DFT results

[GGA-PBEsol] fluorite-type AuIn2: atomic volume = 23 Å^3/atom; vs experiment: volume = 22.91 Å³/atom (diffraction)
[LDA] 3R-WS2, two-dimensional (2D) nanosheet, thickness of 3 layers: me* = 0.62 m_e
[GGA-PBEsol] cubic ZnSn3Te4 (#221): calculated bandgap energy = 0.0 eV
[GGA-PBEsol] monoclinic Fe2Co3 (001) (#12), film 4.0 angstroms in thickness: mean density of states in a window of roughly ±0.2 eV centred on EF = 1.001 states/eV per atom, degree of spin polarisation around EF = -60.79 %, max. atomic spin moment ms = 2.720 Bohr magnetons
[PBE0@PBE] HfSSe (P3m1): calculated maximum gap around the Fermi energy = 1.982 eV, calculated gap between the highest occupied and lowest unoccupied levels = 1.982 eV
[GGA-PBEsol] HfB2 (P-3m1): mean density of states in a window of roughly ±0.4 eV centred on EF = 0.082 states/eV per atom
[LDA] monoclinic MoSeTe (#6), two-dimensional (2D) nanosheet, layer number N = 1: conduction band minimum below the vacuum level = 3.9 eV
[HSEsol] rhombohedral CdHgSeTe (#160): calculated minimum direct energy gap = 0.307 eV